When tetragonal La2TaIr3Si4 in P-4m2 is calculated with HISS, the DOS near EF (about ±0.4 eV) is 0.436 states/eV per atom.
When monoclinic Hf2PtSe4S2 in Cm is calculated with rev-vdW-DF2 (remark: doubtful), the me* is 0.96 m_e.
We ran PBEsol on substitutional Ag on the Zn site (6-fold site) in rhombohedral Ca3PtZn8 in R-3m (substituted fraction x = 1/32) and found that its DOS near EF (about ±0.4 eV) is 0.432 states/eV per atom.
We ran HSE06 on rhombohedral Ti7Ni6 (10-11) in R-3m (4.1-Å-thick slab) and found that its computed band-gap energy is 0.00 eV.
When rhombohedral MgPb3S2Se2 (10-10) in R-3m (3.6-Å-thick slab) is calculated with AM05, the CBM depth below vacuum is 4.01 eV.
When trigonal SrMn2F6 in P-31m is calculated with r²SCAN, the a is 5.536 angstrom and the length of lattice vector c is 5.151 angstrom.
We ran HSE06 on the (110) surface of MoRu2Si in P4/mmm (4.0 Å film) and found that its computed band-gap energy is 0.00 eV.
When orthorhombic Ti2Pt3 (010) in Cmcm (4.7-Å-thick slab) is calculated with EAM (force field), the surface formation energy is 1.76 J/m².
We ran mBEEF on Te substituting for S (next to 2 Ag and 2 As) in Ag2AsS3 in Cm (1 in 15) and found that its DOS near EF (about ±0.4 eV) is 0.230 states/eV per atom.
We ran HSE12s on triclinic Ag2HPS4 in P1 and found that its computed band-gap energy is 3.09 eV.
We ran r²SCAN on a neutral In vacancy in Th2Pd2In in P4/mbm (30-atom cell, from the pure elements) and found that its energy of formation is 2.49 eV.
When a neutral Al monovacancy in tetragonal Co3Ga2Al in P4/mmm (pure-element reservoirs, 24-atom supercell) is calculated with HSE06 (remark: doubtful: it includes the strain energy of another functional's geometry), the energy of formation is 3.27 eV.
Experimentally, Ba2ScTaO6 (Fm-3m) has a band gap of 4.66 eV (powder, diffuse reflectance). When double perovskite Ba2ScTaO6 is calculated with GW (G0W0@PBE), the computed band-gap energy is 4.77 eV.
When the (11-20) surface of HfTeH2 in R3m (7.1 Å film) is calculated with LAK, the IP is 5.06 eV.
Measurements on LiH3O2 (C2/m) find a formation enthalpy of -188.77 kcal/mol, or -1.3643 eV/atom (single crystal, 298 K). When monoclinic LiH3O2 in C2/m is calculated with RPA@r2SCAN, the enthalpy of formation is -1.35 eV atom⁻¹.
When orthorhombic Pd4Ge in Cmmm is calculated with PBEsol, the DOS near EF (about ±0.4 eV) is 0.492 states/eV per atom.
We ran HSE06 on substitutional In on the Hg site (site 2 of 2) in trigonal MgHg2Zn3Te6 in P3m1 (substituted fraction x = 1/8) and found that its computed widest gap in the density of states around EF is 0.933 eV and its computed HOMO-LUMO gap is 0.000 eV.
We ran TM on the (010) surface of Au6In3Sb2 in P21/c (11.3 Å film) (remark: doubtful) and found that its DOS near EF (about ±0.2 eV) is 0.324 states/eV per atom.
We ran r2SCAN+rVV10 on substitutional Fe on the Ru site in K2NiF4-type SRO214 (substituted fraction x = 1/5) and found that its total magnetization of the cell is 4 μ_B and its maximum local spin moment is 3.920 μ_B.
When a neutral O monovacancy (site 1 of 8) in monoclinic MgZn3W4O16 in P2 (supercell of 24 atoms) is calculated with r²SCAN, the maximum displacement of a host atom from its unrelaxed position is 0.198 angstrom.
When V3Mo3Si2 in R32 is calculated with PBEsol, the DOS near EF (about ±0.4 eV) is 0.500 states/eV per atom.
In experiments on NpAs (NaCl type, Fm-3m), the ordered moment is 2.5 μB (single crystal, for Np, field-induced ferromagnetic state at 50 kOe, neutron diffraction). We ran LDA on CsCl-type neptunium monoarsenide in Pm-3m and found that its DOS near EF (about ±0.4 eV) is 2.639 states/eV per atom, its spin polarisation near the Fermi level is 87.23 % and its maximum local spin moment is 3.437 μ_B.
When monoclinic Pd3Se4 in C2/m is calculated with SCAN, the DOS near EF (about ±0.4 eV) is 0.476 states/eV per atom.
We ran r2SCAN+D3(BJ) on monoclinic Hf3Zr2S6Te4 in Cm and found that its computed band-gap energy is 0.00 eV.